{"compound": "BaHAt", "space_group": "P4/nmm", "system": "neutral Va(Ba), 24-site supercell", "method": "r2SCAN", "calculated widest gap near the Fermi level [eV]": 3.275, "calculated gap between filled and empty levels [eV]": 0.000}
{"compound": "ordered GaTe0.5S0.5", "space_group": "C2/m", "method": "r2SCAN+D3(BJ)", "calculated band gap [eV]": 0.95}
{"compound": "ordered Ba0.5Ca0.5O10", "space_group": "I4/mmm", "method": "r2SCAN+D3(BJ)", "formation energy [eV per atom]": -0.28}
{"compound": "SnCdGe2O6", "space_group": "C2/c", "system": "(001)-oriented surface, d_slab = 10.5 Å", "method": "HSE12s", "remark": "doubtful: it includes the strain energy of another functional's geometry", "surface energy [J/m²]": 0.48}
{"compound": "V2W3N5", "space_group": "P-6m2", "system": "neutral V vacancy, 40-atom cell", "method": "OFR2", "density of states within about 0.4 eV of the Fermi level [states/eV per atom]": 0.439}
{"compound": "ordered Ba0.5Sr0.5Hg2", "space_group": "F-43m", "method": "HSE06", "remark": "doubtful: it includes the strain energy of another functional's geometry", "formation energy [eV per atom]": -0.41}
{"compound": "Ni3Mg2B", "space_group": "R-3m", "method": "LDA", "density of states within about 0.4 eV of the Fermi level [states/eV per atom]": 0.477}
{"compound": "In4Ga3AlAs8", "space_group": "Pm", "system": "neutral In vacancy (site 3 of 4), 32-atom cell", "method": "HLE16", "remark": "doubtful: the moment doesn't fit the electron count, so bands are partly filled on this k-mesh", "net spin moment of the cell [μB]": 2.699, "largest spin moment on one atom [μB]": 0.453}
{"compound": "Zn2AgMg4Sr", "space_group": "R-3m", "system": "Au(Ag), sublattice concentration 1/4", "method": "r2SCAN+D3(BJ)-ATM", "density of states within about 0.4 eV of the Fermi level [states/eV per atom]": 0.388}
{"compound": "ZrLiCsF6", "space_group": "P312", "method": "PET-MAD-S 1.6 (machine-learned potential)", "shear modulus (Hill average) [GPa]": 11.01, "Young's modulus (Hill average) [GPa]": 29.06, "elastic constant C11 [GPa]": 45.12, "elastic constant C12 [GPa]": 20.91, "elastic constant C13 [GPa]": 17.34, "elastic constant C33 [GPa]": 41.49}
{"compound": "MgCu2-type Ni2Np", "system": "Fe(Ni), Fe doping level: 6.25%", "method": "LDA", "remark": "doubtful", "density of states within about 0.4 eV of the Fermi level [states/eV per atom]": 1.984, "spin polarisation near the Fermi level [%]": 44.66, "net spin moment of the cell [μB]": 23.91, "largest spin moment on one atom [μB]": 2.763}
{"compound": "Rh2MnTi3", "space_group": "P4/mmm", "system": "neutral Ti(Mn), 24-site supercell", "method": "r2SCAN", "mean outward shift of the defect site's first shell of neighbours [Å]": 0.055, "largest shift of a host atom [Å]": 0.055}
{"compound": "Cu2Y2Mg", "space_group": "P4/mbm", "system": "(100)-oriented surface, d_slab = 7.6 Å", "method": "r2SCAN", "mean distance to the nearest neighbour [Å]": 2.701, "distance between the film's outermost nuclei [Å]": 6.190, "shortest distance between two atoms [Å]": 2.556}
{"compound": "γ-AlTi", "system": "Ga(Al), sublattice concentration 1/16", "method": "r2SCAN", "lattice constant a [Å]": 2.812, "lattice constant c [Å]": 4.054, "mean distance from the doped site to its 12 nearest neighbours [Å]": 2.826, "change in volume per atom [%]": -0.243}
{"compound": "BiNaF6", "space_group": "R-3", "system": "Li(Na), sublattice concentration 1/4", "method": "HSE06", "remark": "doubtful: it includes the strain energy of another functional's geometry", "substitution energy [eV]": 0.10}
{"compound": "CoIr3", "space_group": "R-3m", "system": "(11-20)-oriented surface, d_slab = 6.7 Å", "method": "HSE06", "remark": "doubtful: it includes the strain energy of another functional's geometry", "surface energy [J/m²]": 2.84}
{"compound": "Cd5SeTe4", "space_group": "I-4m2", "method": "MACE-MPA-0 (machine-learned potential)", "elastic constant C44 [GPa]": 17.64, "Poisson's ratio (Hill average)": 0.343, "longitudinal speed of sound in a polycrystal [km/s]": 3.041, "transverse speed of sound in a polycrystal [km/s]": 1.488, "elastic Debye temperature [K]": 151.5}
{"compound": "Cu4AgGd", "space_group": "F-43m", "system": "Li(Cu), sublattice concentration 1/16", "method": "HSE06", "substitution energy [eV]": 0.15}
{"compound": "PtTe2", "space_group": "C2/m", "system": "sheet, 3L", "method": "rVV10", "cleavage energy [J/m²]": 0.52}
{"compound": "Sn8Co", "space_group": "P31m", "system": "neutral Va(Sn) (next to 1 Co and 8 Sn), 27-site supercell", "method": "SG4", "density of states within about 0.4 eV of the Fermi level [states/eV per atom]": 0.579}
{"compound": "Ca3SiO", "space_group": "Imma", "method": "CAM-B3LYP", "calculated widest gap near the Fermi level [eV]": 2.929, "calculated gap between filled and empty levels [eV]": 2.929, "lab value": "band gap = 0.87 eV (powder, diffuse reflectance)"}
{"compound": "As2Se3", "space_group": "C2/m", "system": "Au substituting for As (6-fold site), 1 in 12", "method": "optB88-vdW", "remark": "doubtful: it includes the strain energy of another functional's geometry", "substitution energy [eV]": 0.77}
{"compound": "Al5N3As2", "space_group": "C2", "method": "HSE06", "formation energy [eV per atom]": -0.91}
{"compound": "Zr4Mg3", "space_group": "P63/m", "system": "(0001)-oriented surface, d_slab = 5.0 Å", "method": "PET-OMAD-S (machine-learned potential)", "surface energy [J/m²]": 1.20}
{"compound": "V3Co", "space_group": "Pm-3n", "system": "Rh substituting for Co, 1 in 8", "method": "AM05", "density of states within about 0.4 eV of the Fermi level [states/eV per atom]": 1.063}
{"compound": "SnCdCl6", "space_group": "R-3", "method": "LAK", "calculated widest gap near the Fermi level [eV]": 2.834, "calculated gap between filled and empty levels [eV]": 2.834}
{"compound": "Ga5FeRu4", "space_group": "P4/mmm", "system": "(101)-oriented surface, d_slab = 11.7 Å", "method": "LDA", "remark": "doubtful: it includes the strain energy of another functional's geometry", "surface energy [J/m²]": 2.66}
{"compound": "L21 InAg2Y", "method": "r2SCAN+rVV10", "formation energy [eV per atom]": -0.43}
{"compound": "CaSrNI", "space_group": "R-3m", "method": "r2SCAN", "formation energy [eV per atom]": -1.39}
{"compound": "ordered Si0.75Ge0.25C", "space_group": "Amm2", "method": "HSE12", "remark": "doubtful: it includes the strain energy of another functional's geometry", "energy of mixing from SiC and GeC in the P42/mnm structure [meV/atom]": 10.71}
{"compound": "HgPb2S3", "space_group": "C2/m", "system": "(100)-oriented surface, d_slab = 18.0 Å", "method": "r2SCAN", "ionization potential [eV]": 4.66}
{"compound": "Zr4SiC2P", "space_group": "P-6m2", "system": "(11-20) surface, 6.7 Å film", "method": "PET-OMat-S (machine-learned potential)", "surface energy [J/m²]": 1.75}